Simulation summary

triclinic BiCuW2O8 (P-1) by hybrid DFT (HSE06) → calculated energy band gap 2.28 eV; vs experiment: smallest direct gap 1.95 eV (triclinic, powder, UV-vis absorption)
monoclinic Cs2W2O7 (cesium ditungstate) (C2/c) by DD-r²SCANH with spin-orbit coupling → calculated energy band gap 8.30 eV
orthorhombic Re2Os2Pt (Cmcm) by DFT (r2SCAN) → calculated energy band gap 0.00 eV
orthorhombic Li7Sr2CuN4 (Imm2) by DD-r²SCANH with spin-orbit coupling → calculated energy band gap 1.59 eV
tetragonal Hg2CdF6 (I4/mmm) by hybrid DFT (HSE06) → calculated energy band gap 3.43 eV
BaLaGa (Cmcm) by DFT (PBE) → calculated energy band gap 0.00 eV
tetragonal KAuS2 (P4/mbm) by hybrid DFT (HSE06) → calculated energy band gap 1.98 eV
LiSiBO4 (C2221) by DD-r²SCANH → calculated energy band gap 10.57 eV